| formula | space group | system | functional | result | observed |
|---|---|---|---|---|---|
| cubic Sc₂O₃ | Ia-3 | complex formed by Sc-site Si and O-site F (Si(Sc)–F(O)) | r2SCAN meta-GGA | metastable transition level above valence band (+2/+1) 4.05 eV; metastable transition level above valence band (+1/0) 3.81 eV; metastable transition level above valence band (0/-1) 4.46 eV; metastable transition level above valence band (-1/-2) 4.46 eV | - |
| orthorhombic CaNb₂O₄ (110) surface | Pbcm | terminated by 2 Nb over 4 O and Ca | r2SCAN meta-GGA | outer atoms move out from slab middle (Nb) -0.01 Å | - |
| γ-Ti₃O₅ | - | - | r²SCAN+U | volume 10.9 Å³ per atom | volume = 10.68 Å³/atom (300 K, diffraction) |
| Sr3Fe3NbSi2O14 | P321 | - | r²SCAN+U | energy of formation -2.79 eV per atom | - |
| α-Mg₃N₂ | - | neutral N vacancy defect (Vac(N)), site 8a at 0 0 0, N-rich | r2SCAN meta-GGA | unrelaxed formation energy 4.29 eV | - |
| monoclinic As₂Se₃ | P2₁/m | - | r²SCAN+rVV10 | nearest neighbours (As–Se) 2.43 Å | - |
| cubic Fe₃Ge (111) surface | Pm-3m | terminated by Fe₃Ge over Fe₃Ge | r2SCAN meta-GGA | outer atoms move out from slab middle (Ge) 0.23 Å; outer atoms move out from slab middle (Fe) -0.07 Å | - |
| Cu2AlBS4 | I-4 | interstitial H, in the growth that favours it most | r²SCAN with HSE06 band edges | formation energy with Fermi level in mid gap 1.78 eV | - |